Simulation summary

- cubic MgNbRh$_{2}$ (Fm$\bar{3}$m): TPSS calculated band gap 0.00 eV
- SrLa2SnO6 (R-3), on the lattice of CaLa2SnO6: evGW0@r2SCAN calculated smallest direct gap 7.293 eV
- triclinic C$_{4}$H$_{12}$F$_{4}$O$_{2}$S$_{2}$Sn$_{2}$ (P$\bar{1}$): r2SCAN+D3(BJ) volume 11.6 Å³ per atom [observed: volume 11.90 Å³/atom (100 K, diffraction)]
- tetragonal VCu$_{6}$In (P4/mmm): DFT-PBEsol (remark: not the ground state) calculated band gap 0.00 eV
- Sc2In3YP6 (P3m1): MACE-MPA-0 (machine-learned potential) elastic constant C44 27.54 GPa, Poisson's ratio (Hill average) 0.321, longitudinal speed of sound in a polycrystal 5.287 km/s, transverse speed of sound in a polycrystal 2.716 km/s, elastic Debye temperature 329.4 K
- tetragonal Mn$_{3}$CoGa$_{4}$ (P4/mmm), (110) in-plane biaxial strain of -1%: DFT-PBEsol lattice constant a 2.723 Å, lattice constant c 13.48 Å, density 8.355 g/cm³, mean distance to the nearest neighbour 2.527 Å, shortest distance from Ga to its first shell of neighbours 2.445 Å, longest distance from Ga to its first shell of neighbours 2.723 Å
- tetragonal YRu$_{4}$Pb$_{6}$ (I$\bar{4}$2m), cell parameters taken from YRu$_{4}$Sn$_{6}$: DFT-r2SCAN density of states within about 0.4 eV of the Fermi level 0.594 states/eV per atom
- orthorhombic MoW$_{3}$S$_{8}$ (Imm2): r2SCAN+D3(BJ) calculated band gap 1.04 eV [observed: Mo0.25W0.75S2 (alloy, P63/mmc): optical gap 1.9 eV (1 layer, reflectance contrast at room temperature)]
- tetragonal WPd$_{3}$Cu$_{2}$ (P4/mmm), (001) in-plane biaxial strain of +2%: DFT-r2SCAN calculated band gap 0.00 eV
- Cu5SnGe (P4/mmm): DFT-r2SCAN volume 14.4 Å³ per atom
- rhombohedral Pb$_{3}$Cd$_{2}$S$_{3}$Te$_{2}$ (R3m), +3% axial strain in the [1$\bar{1}$00] direction: DFT-HSE06 mean transverse strain -0.119 %
- rhombohedral GaAl$_{3}$P$_{3}$As (R3m), cell parameters taken from GaAl$_{3}$P$_{3}$Sb: TASK hole mass (harmonic mean over directions) 0.322 m_e
- monoclinic C$_{3}$H$_{3}$IN$_{2}$O$_{3}$ (P2$_{1}$/m): HSE06+D3 calculated smallest direct gap 3.967 eV
- PbFI, sheet: DFT-HSE06 (remark: without LO-TO splitting) top optical phonon 332 cm⁻¹
- triclinic SiGe$_{3}$N$_{4}$O$_{2}$ (P1), +4.5% biaxial strain in (001), no Poisson relaxation: DFT-HSE06 mean distance to the nearest neighbour 1.753 Å, shortest distance from N to its first shell of neighbours 1.764 Å, longest distance from N to its first shell of neighbours 1.877 Å
- triclinic C$_{8}$H$_{5}$ClN$_{4}$ (P$\bar{1}$), (001) in-plane biaxial strain of +0.5%: r2SCAN+D3(BJ) volume 11.1 Å³ per atom [observed: unstrained C8H5ClN4 (P-1): volume 11.48 Å³/atom (187 K, diffraction)]
- monoclinic SnHg$_{2}$Zn$_{3}$Se$_{6}$ (C2): DFT-PBEsol density 7.815 g/cm³, mean distance to the nearest neighbour 2.662 Å, lattice constant a 6.774 Å, lattice constant b 11.70 Å, lattice constant c 6.772 Å, β of the conventional cell 109.6 °
- rhombohedral Au$_{2}$Ga$_{2}$C$_{3}$ (R3m): AM05 calculated band gap 0.00 eV
- monoclinic RhCoNi$_{2}$Cu$_{2}$ (Cm): DFT-PBEsol net moment 0.52 μB per atom
- tetragonal Ba$_{2}$Sc$_{2}$O$_{5}$ (P4/mmm), at a pressure of 9 GPa: DFT-r2SCAN (remark: doubtful: two programs disagree under PBEsol) calculated band gap 1.98 eV
- trigonal CaIrAlO$_{6}$ (P$\bar{3}$1c): GAM volume 12.5 Å³ per atom
- tetragonal Cs$_{3}$O$_{4}$F (I4/mmm), cell parameters taken from Rb$_{3}$O$_{4}$F: WC density of states within about 0.2 eV of the Fermi level 1.105 states/eV per atom
- hexagonal FeCo$_{4}$Mn (P6/mmm): rVV10 volume 11.7 Å³ per atom
- tetragonal Ti$_{2}$FeAuCo$_{2}$Al$_{2}$ (P$\bar{4}$m2): DFT-PBEsol (remark: not the ground state) bulk modulus 185 GPa